MnPdTe4 [C2/m] by DFT-r2SCAN → volume per atom 26.2 Å^3/atom
ZrCoP [Pnma, No. 62] by DFT-PBEsol → volume per atom 13.5 Å^3/atom
chromium niobate [I41md, No. 109] by DFT-r2SCAN → volume per atom 10.9 Å^3/atom
ZrNb5C6 [C2/m, No. 12], no spin by DFT-r2SCAN → volume per atom 11.5 Å^3/atom
Na2AgIn3 [Cm, No. 8] by r2SCAN+rVV10 → volume per atom 25.2 Å^3/atom
manganese(III) oxide [Ibca, No. 73] by DFT-r2SCAN → volume per atom 10.4 Å^3/atom [expt.: Mn2O3 (Ia-3): volume = 10.48 Å³/atom (diffraction)]
Mg15Hf48InN16 [Fmm2] by DFT-r2SCAN → volume per atom 17.8 Å^3/atom
ordered Cd0.25Zn0.75Se [P-43m, No. 215] by r2SCAN+rVV10 → volume per atom 23.8 Å^3/atom